DFT results

## C8H20NCl5 (P-42m)
r²SCAN+D4 results
average volume per atom: 10.6 Å³ per atom

## BeFeF4 (I41/amd)
r²SCAN+U results
average volume per atom: 10.4 Å³ per atom

## NaLi5(CO3)3 (P1)
HSE results
average volume per atom: 9.9 Å³ per atom

## Na2Ni3RuO8 (C2/m)
r²SCAN+U results
average volume per atom: 11.6 Å³ per atom

## Hg3ReO6 (P-1)
r²SCAN+rVV10 results
average volume per atom: 17.4 Å³ per atom

## Li2AgB2 (P-6m2)
r²SCAN results
average volume per atom: 11.7 Å³ per atom

## BaPdP2 (I4/mmm), no spin
r²SCAN results
average volume per atom: 24.0 Å³ per atom

## Gd2B4C (Immm)
r²SCAN results
average volume per atom: 11.9 Å³ per atom

## Cs2PoCl6 (Fm-3m)
r²SCAN+rVV10 results
average volume per atom: 31.8 Å³ per atom

## CmWO3N (P1)
r²SCAN+rVV10 results
average volume per atom: 13.2 Å³ per atom

## CaMnTc2O6 (R3)
r²SCAN results
average volume per atom: 11.4 Å³ per atom

## KLiSi2 (I-42d)
r²SCAN results
average volume per atom: 31.2 Å³ per atom

## ScReZn (P3m1)
r²SCAN results
average volume per atom: 16.9 Å³ per atom

## CoNbI6 (Pc)
r²SCAN+U+rVV10 results
average volume per atom: 37.5 Å³ per atom

## PbHgF6 (R-3)
GGA-PBEsol results
average volume per atom: 16.7 Å³ per atom

## Sr2Pd2Al (I4/mmm)
r²SCAN results
average volume per atom: 27.3 Å³ per atom
experiment: Sr2Pd2Al (Fdd2): volume = 24.52 Å³/atom (293 K, diffraction)

## PbCu2O2(OH)2 (Cc)
r²SCAN results
average volume per atom: 11.9 Å³ per atom

## 4H-tin disulfide
r²SCAN+rVV10 results
average volume per atom: 23.1 Å³ per atom

## TlMn2Cr2O8 (Cmcm)
r²SCAN+rVV10 results
average volume per atom: 14.4 Å³ per atom

## HgRuBr2F4 (C2/m)
r²SCAN+rVV10 results
average volume per atom: 17.6 Å³ per atom

## Ta3CN (P63mc)
r²SCAN+rVV10 results
average volume per atom: 12.4 Å³ per atom

## RhPtB (Fdd2)
r²SCAN results
average volume per atom: 12.2 Å³ per atom

## TiNi2B2C (I4/mmm)
r²SCAN results
average volume per atom: 9.5 Å³ per atom

## Li3Mg2Fe2N4 (C2)
r²SCAN+rVV10 results
average volume per atom: 10.1 Å³ per atom